DFT results

ordered Si0.5Ge0.5 [Cm] ((010) biaxial strain, ε = -3%) was studied in PET-MAD-S 1.6 (machine-learned potential), where its strain energy per atom equals 19.98 meV per atom and its average in-plane stress (tensile positive) equals -5.247 GPa.
antifluorite Rb2S was studied in PBEsol, where its B0 equals 18 GPa.
Within PBEsol, costibite CoSbS [Pmn21] is found to have a longest center-to-vertex distance in the S coordination polyhedron of 2.549 angstrom.
Within LDA, ordered Mg0.5Zn0.5O [P4mm] is found to have a calculated bandgap energy of 1.75 eV. In the lab, Mg0.5Zn0.5O (alloy) shows a band gap of 4.5 eV (film, metastable solid solution).
B4Al2N5P [P3m1] was studied in r²SCAN (remark: doubtful), where its mean density of states in a window of roughly ±0.4 eV centred on EF equals 0.063 states/eV per atom.
Within PBEsol, ordered BaHf0.5Zr0.5O3 [P4/mmm] is found to have a mean atomic volume of 14.5 Å³ per atom.
Within MACE-MPA-0 (machine-learned potential), the zirconium ruthenium cobalt germanide ZrRuCo5Ge6 [Cmm2] ((010) biaxial strain, ε = -1.5%) is found to have a mean atomic volume of 13.5 Å³ per atom.
PbSi3C2Ge2 [Pm] (under an applied pressure of 20 GPa) was studied in LAK, where its mean density of states in a window of roughly ±0.2 eV centred on EF equals 0.221 states/eV per atom.
CdHgMg2Se4 [Pmm2] (+1.5% shear strain between [010] and [100]) was studied in PBE, where its lowest zone-center optical phonon frequency (negative if imaginary) equals 28.20 cm⁻¹.
Within MACE-MPA-0 (machine-learned potential), ordered Ga0.75Al0.25As0.75Sb0.25 [Cm] is found to have a mean atomic volume of 25.0 Å³ per atom.
Within PBEsol, ordered Cd0.2Hg0.2Zn0.6Te [Cc] is found to have a mean atomic volume of 30.2 Å³ per atom.
Within PBE, the indium aluminum oxide InAlO3 [R3m] is found to have a lowest zone-center optical phonon frequency (negative if imaginary) of 176.6 cm⁻¹, a mean high-frequency relative permittivity of 4.030, an isotropically averaged refractive index n(λ → ∞) of 2.007 and a birefringence Δn (ne − no) of -0.065.
the hafnium titanium vanadium oxide Hf2TiVO8 [P2] ([010] axis strained uniaxially by -1.2%) was studied in PBEsol, where its maximum spin magnetic moment on a single atom equals 0.934 μB, its strain energy per atom equals 0.831 meV per atom and its uniaxial tensile stress (negative in compression) equals -1.676 GPa.
Si5C3 [P-43m] was studied in PET-OMat-S (machine-learned potential), where its Voigt–Reuss–Hill shear modulus equals 123.6 GPa, its Hill Young's modulus EH equals 294.3 GPa, its elastic constant C11 equals 283.0 GPa, its elastic constant C12 equals 96.52 GPa and its elastic constant C44 equals 149.2 GPa.
Within PBEsol, ordered Nb0.8Ta0.2N [I4/mmm] is found to have a mean density of states in a window of roughly ±0.2 eV centred on EF of 0.493 states/eV per atom.
Within PBE, the vanadium cobalt silicide VCoSi [F-43m] ((001) biaxial strain, ε = -2%) is found to have a calculated Eg^dir of 0.863 eV.
the sodium silver chloride NaAgCl2 [P4/mmm] was studied in PET-MAD-S 1.6 (machine-learned potential), where its mean atomic volume equals 21.8 Å³ per atom.
Mg3SiGe2N6 [P31c] was studied in PET-OMat-S (machine-learned potential), where its mean atomic volume equals 11.9 Å³ per atom.
Al2MnO4 spinel was studied in PBE, where its calculated Eg^dir equals 2.329 eV.
Within LDA, the tantalum vanadium nitride Ta5V3N8 [Fmm2] is found to have a mean density of states in a window of roughly ±0.4 eV centred on EF of 0.134 states/eV per atom.
Within SevenNet-l3i5 (machine-learned potential), TiHfCSi [R3m] is found to have an elastic constant C44 of 81.87 GPa, a ν (Hill average) of 0.308, a vL (polycrystal) of 5.893 km s⁻¹, a speed of sound (shear waves, polycrystal) of 3.101 km s⁻¹ and a Debye temperature derived from elastic moduli of 424.9 K.
Within PBE, MgCAg3 [Pm-3m] is found to have a mean atomic volume of 16.5 Å³ per atom.
the cesium lead bromide CsPbBr3 [Pm-3m] (in the CsHgBr3 lattice) was studied in PBE, where its hole effective mass (harmonic mean over directions) equals 0.092 mₑ. In experiments on unstrained CsPbBr3 (Pnma), the hole mass is 0.26 m_e (angle-resolved photoelectron spectroscopy).
the potassium lanthanum zirconium oxide KLaZr2O6 [Pmm2] was studied in PBE, where its conduction-band effective mass equals 0.82 mₑ.
Within PBEsol, the rubidium indium hydride RbInH4 [I-4m2] is found to have a ΔHf of -0.04 eV per atom.
the nickel oxide NiO [P4/nmm] was studied in optB88-vdW, where its mean density of states in a window of roughly ±0.4 eV centred on EF equals 0.902 states/eV per atom.
Within EAM (force field), Fe2CoNi [P4/mmm] (remark: doubtful: it relaxed to a cell whose proportions differ from the given one's by over 8%) is found to have a lowest zone-center optical phonon frequency (negative if imaginary) of 192.1 cm⁻¹.
Within PBEsol, SnGe2Te3 [Immm] is found to have a lattice parameter along the a axis of 4.255 angstrom, a b lattice parameter of 6.037 angstrom, a lattice constant c of 12.79 angstrom, a crystal density of 6.538 g cm⁻³ and a mean nearest-neighbor separation of 2.960 angstrom.
Ga6Se7 [P21/m] was studied in PBEsol, where its mean atomic volume equals 21.2 Å³ per atom.
Within r²SCAN, the platinum cobalt silicide PtCo5Si3 [Amm2] is found to have a net spin moment of 0.59 μ_B/atom.
Within PBEsol, the cerium silver phosphide CeAg2P2 [P4/nmm] (remark: doubtful) is found to have a mean density of states in a window of roughly ±0.2 eV centred on EF of 1.402 states/eV per atom and a spin polarization near the Fermi level of 80.45 %.
Within PBEsol, Ca2BaPAs [P4mm] (remark: without LO-TO splitting) is found to have a highest optical phonon frequency at Γ of 322 cm⁻¹.